First-principles data

We ran vdW-DF-cx on NiPS3 (space group C2/m) and found that its ΔH_f is -0.28 eV/atom.

We ran B3LYP on SrFe2As2 (space group I4/mmm) and found that its lattice constant a is 4.050 Å and its c-axis lattice parameter is 13.172 Å. Experimentally, SrFe2As2 (I4/mmm) has a = 3.926, c = 12.375 Å (tetragonal ThCr2Si2 type, powder X-ray diffraction).

When Li2BeF4 (space group R-3) is calculated with RPBE, the lattice constant a is 13.744 Å and the c-axis lattice parameter is 9.182 Å. Experimentally, it has a = 13.29, c = 8.91 Å (Be2SiO4 type, single crystal, hexagonal cell, single-crystal X-ray diffraction).

When Ta (space group Im-3m) is calculated with B3LYP, the bulk elastic modulus is 200 GPa. In experiments on Ta (Im-3m), the bulk modulus is 196.3 GPa (bcc, polycrystal, 298 K).

When KSbSe2 (space group P-1) is calculated with HSE06 hybrid DFT (remark: it relaxed far from the starting structure), the cell volume per atom is 34.0 Å^3/atom. As measured, it has a volume of 30.48 Å³/atom (diffraction).

When jamesonite (Pb4FeSb6S14) is calculated with HSE06 hybrid DFT, the spin moment at the Fe site is 3.50 μB.

When cohenite (Fe3C) is calculated with PET-OMATPES (a learned potential that was trained on r2SCAN), at its own relaxed structure and not DFT's, the ΔH_f is 0.14 eV/atom. As measured, Fe3C (Pnma) has a formation enthalpy of 21 kJ/mol (cementite).

When dhcp La (space group P6_3/mmc) is calculated with GGA-PBE, the cell volume per atom is 37.1 Å^3/atom. In experiments on La (P63/mmc), the volume is 37.42 Å³/atom (diffraction).